First-principles data

BiFS in P6$_{3}$mc, hexagonal was studied in LDA, where its average volume per atom equals 20.6 Å3/atom.
AlNi$_{2}$Sc in P4/mmm, tetragonal was studied in PET-OMat-S (machine-learned potential), where its E$_{f}$ equals -0.55 eV per atom.
Within SCAN+rVV10, F$_{6}$HgLi$_{2}$Mg in R3, rhombohedral is found to have a calculated minimum direct energy gap of 3.485 eV.
NiAs-type CoSb in P6$_{3}$/mmc, hexagonal was studied in GGA-PBEsol, where its average volume per atom equals 16.2 Å3/atom. In the lab, it shows a volume of 16.79 Å³/atom (diffraction).